First-principles data

According to hybrid DFT (HSE06), triclinic LaLu₃O₂₄W₆ (P1) (remark: doubtful: it includes the strain energy of another functional's geometry) has a ΔH_mix relative to La₂W₃O₁₂ (C2/c) and Lu₂W₃O₁₂ (C2/c) of 7.474 meV atom⁻¹.
At the DFT (LDA) level, the (001) surface of LaVO4 (I41/a) (8.9 Å film) (remark: doubtful: it includes the strain energy of another functional's geometry) shows a surface energy γ of 0.8 J/m2.
According to HISS, the (110) surface of Ir2ZnGa (P4/mmm) (6.4 Å film) has a computed band gap of 0.0 eV.
At the MACE-MPA-0 (machine-learned potential) level, the (110) face of MnP-type GePt (Pnma) (film 9.4 angstroms in thickness) shows a surface energy γ of 1.1 J/m2.
According to BLYP, the (110) surface of FePd2Au (P4/mmm) (7.8 Å film) (remark: doubtful: it includes the strain energy of another functional's geometry) has a surface energy γ of 1.0 J/m2.
According to DFT (r2SCAN), a neutral Co vacancy in trigonal Co₃Ge₆Ni₃Zr (P31m) (supercell of 39 atoms) has an average outward displacement of the defect's nearest neighbors of -0.048 Å and a displacement d_max of the most displaced host atom of 0.104 Å.
According to PET-OMAD-S (machine-learned potential), a neutral Te vacancy (site 3 of 3) in Sn4SeTe3 (P2/c) (32-atom cell, from the pure elements) has an energy of formation of 1.8 eV.
According to DFT (r2SCAN), Ca replacing La in trigonal Cu₂LaSb₂Sr (P-3m1) (substitution level 1/4) has a ΔE_sub of 0.6 eV.
At the DFT-PBEsol level, the (110) face of cubic AgCl₆Rb₂Rh (Fm-3m) (film 7.0 angstroms in thickness) shows a surface energy γ of 0.3 J/m2.
At the DFT-PBEsol level, a neutral Zn vacancy (next to 3 Au, 4 Cu, 1 Ni and 6 Zn) in NiAuCu2Zn4 (R-3m) (32-atom cell, from the pure elements) shows an energy of formation of 1.1 eV.
At the r2SCAN+D3(BJ)-ATM level, the (010) face of orthorhombic O₃SiZn (Pnc2) (film 10.8 angstroms in thickness) shows an IP of 7.0 eV.
According to WC, the (11-20) face of rhombohedral Br₂CsI (R-3m) (film 12.8 angstroms in thickness) has an electron affinity of 4.0 eV.
According to DFT-PBEsol, Mo replacing Ge (site 2 of 3) in triclinic CaGe₂O₅ (substitution level 1/12) has a ΔE_sub of 0.1 eV.
According to PBEsol+DMFT, Nb replacing In in delafossite CuInO₂ (25% Nb doping) has a largest paramagnetic-state d-shell local moment at long times of 1.736 Bohr magnetons and a largest unscreened (instantaneous) d-shell local moment of 2.050 Bohr magnetons.
According to DFT (r2SCAN), Pd replacing Ni (site 1 of 2) in monoclinic Hf₂Ni₂Si₃Zr (C2/m) (substitution level 1/12) has a ΔE_sub of 0.1 eV.
At the hybrid DFT (HSE06) level, vanadium replacing Cd (site 1 of 2) in monoclinic ordered Mg₀.₄Cd₀.₆Te (Cm) (substitution level 1/9) shows a computed largest gap near EF of 1.677 eV, a computed energy gap between occupied and unoccupied states of 1.677 eV, a total spin magnetic moment of the cell of 3 Bohr magnetons and a highest spin magnetic moment among all atomic sites of 2.733 Bohr magnetons. As measured, Mg0.4Cd0.6Te (alloy, F-43m) has a band gap of 2.35 eV (film, 5 K).
According to hybrid DFT (HSE06), Ga replacing Sn (next to 11 Ag and 1 Sn) in monoclinic Ag₈Sn₃ (C2/m) (substitution level 1/9) has a density of states within about 0.4 eV of the Fermi energy of 0.256 states/eV per atom.
At the rVV10 level, SbSe11Cl6 (Cm) (far pair) (remark: doubtful: the reference from which the result counts may be unsound) shows a binding energy Eb of the defect pair (negative for attraction) of -0.535 eV.
According to v2-sregTM, a neutral P interstitial in hexagonal Mo₂P₃ (P-6m2) (supercell of 35 atoms) has a density of states within about 0.4 eV of the Fermi energy of 0.352 states/eV per atom.
According to MS1, monoclinic ordered PbS₀.₂Se₀.₄Te₀.₄ (Cm) (remark: doubtful: the k-mesh, or the interpolation on it, may be too coarse) has a computed largest gap near EF of 0.929 eV and a computed energy gap between occupied and unoccupied states of 0.929 eV.
According to hybrid DFT (HSE06), a (11-20)-oriented film of HgO₂Sr (~12 Å thick) has an electron affinity of 1.7 eV.
At the r2SCAN+rVV10 level, monoclinic Nb₂TaW₈ (C2/m) shows a computed band gap of 0.0 eV.
According to DFT (r2SCAN), MgHf2In3 (Cmmm) has a lattice constant a of 4.192 Å, a unit cell dimension b of 13.65 Å and a unit cell dimension c of 4.469 Å.
According to HISS, trigonal ordered Sn₀.₆Ge₀.₄Se₂ (P-3m1) has a density of states within about 0.4 eV of the Fermi energy of 0.140 states/eV per atom.